- K3ZnH5 (I4/mcm, no. 140), +1.5% (001) biaxial strain: DFT (PBEsol) lattice strain Δd/d0 of the (001) planes -0.935 %
- Sn2GePb5 (Pmm2, no. 25), +3% (001) biaxial strain: MACE-MPA-0 (machine-learned potential) atomic volume 38.7 Å³/atom
- RuCoSi4 (P4/mmm): DFT (PBE) formation energy from the elements -0.35 eV/atom
- Pt2CuAl5 (Pm), on the lattice of Ni2CuAl5: DFT (PBEsol) calculated VBM–CBM gap 0.00 eV
- wurtzite Si0.5Ge0.5: DFT (PBE) polycrystalline longitudinal sound velocity 6.227 km/s, transverse acoustic velocity vT in polycrystalline form 3.820 km/s, ΘD (elastic) 448.8 K
- HfVSiGe (Pmm2, no. 25): PET-OMAD-S (machine-learned potential) Voigt–Reuss–Hill shear modulus 43.52 GPa, Young's modulus (Voigt–Reuss–Hill average) 117.9 GPa
- InGaAl2O6 (Cm, no. 8), -1.5% (010) biaxial strain: DFT (PBEsol) cell parameter a 12.16 Å, b-axis lattice constant 3.103 Å, cell length c 5.770 Å, ρ_calc 5.237 g/cm^3, average distance from each atom to its closest neighbor 1.840 Å, minimum distance from Ga to its nearest neighbors 1.811 Å
- TiCu (R-3m, no. 166): EAM (force field) (remark: doubtful: it relaxed to a cell whose proportions differ from the given one's by over 8%; without LO-TO splitting) highest phonon wavenumber at q = 0 (without LO–TO splitting) 283 cm^-1
- HfTi2Ta3N6 (Pmm2, no. 25), uniaxial strain ε = -0.75% along [001]: CHGNet 0.3.0 (machine-learned potential) atomic volume 10.6 Å³/atom
- ordered Ge0.5Si0.5O2 (C2, no. 5), uniaxial strain ε = -1.5% along [001]: DFT (PBE) atomic volume 15.8 Å³/atom
- tungsten ditelluride (WTe2), nanosheet, +0.75% in-plane biaxial strain: SevenNet-0 (machine-learned potential) E_strain 1.359 meV atom⁻¹, average in-plane stress σ2D (+ tensile, − compressive) 0.781 N/m
- ordered WSe1.5S0.5, nanosheet: DFT (PBE) effective mass of electrons 0.36 m₀
- Mg2Hg4S3Te3 (P3m1, no. 156): PET-OMat-S (machine-learned potential) C44 11.37 GPa, Poisson's ratio (Voigt–Reuss–Hill average) 0.342, polycrystalline longitudinal sound velocity 3.090 km/s, transverse acoustic velocity vT in polycrystalline form 1.514 km/s, ΘD (elastic) 162.0 K
- Ti2TaW3Al10 (P4mm): PET-MAD-S 1.6 (machine-learned potential) lowest optical-branch frequency at the BZ center (negative for an imaginary mode) 61.64 cm^-1
- In2Ga3AlN6 (P3m1): DFT (PBEsol) atomic volume 12.5 Å³/atom
- Gd4Pt15Pd (P4/mmm, no. 123): PBE+U calculated band gap on the k-point mesh, which may exceed the true gap (0 if below 0.1 eV) 0.00 eV
- SnPtSe4, sheet: DFT (PBEsol) calculated VBM–CBM gap 0.80 eV
- ordered Ta0.5Nb0.5P (Imm2, no. 44), +2% (001) biaxial strain: DFT (PBE) distance from Ta to its farthest first-shell neighbor 2.575 Å, lattice strain Δd/d0 of the (001) planes -1.852 %
- Cr2TiS4 (C2/m, no. 12), uniaxial strain ε = +1% along [001]: DFT (PBEsol) atomic volume 16.0 Å³/atom
- nickel dioxide (NiO2), nanosheet, +1.5% in-plane biaxial strain: WC (remark: without LO-TO splitting) highest phonon wavenumber at q = 0 (without LO–TO splitting) 643 cm^-1
- InAlSb2 (Cm), +1% uniaxial strain along [001]: DFT (PBE) harmonic mean of the directional hole effective masses 0.100 m₀
- tetragonal barium titanate (P4mm, no. 99), pressure: 4 GPa: SCAN atomic volume 12.6 Å³/atom; vs experiment: BaTiO3 (P4mm) at ambient pressure: volume = 12.86 Å³/atom (diffraction)
- ZrSi4C5 (I-4, no. 82): DFT (PBEsol) atomic volume 11.4 Å³/atom
- ZnGeS2 (P4mm, no. 99): rev-vdW-DF2 formation energy from the elements -0.24 eV/atom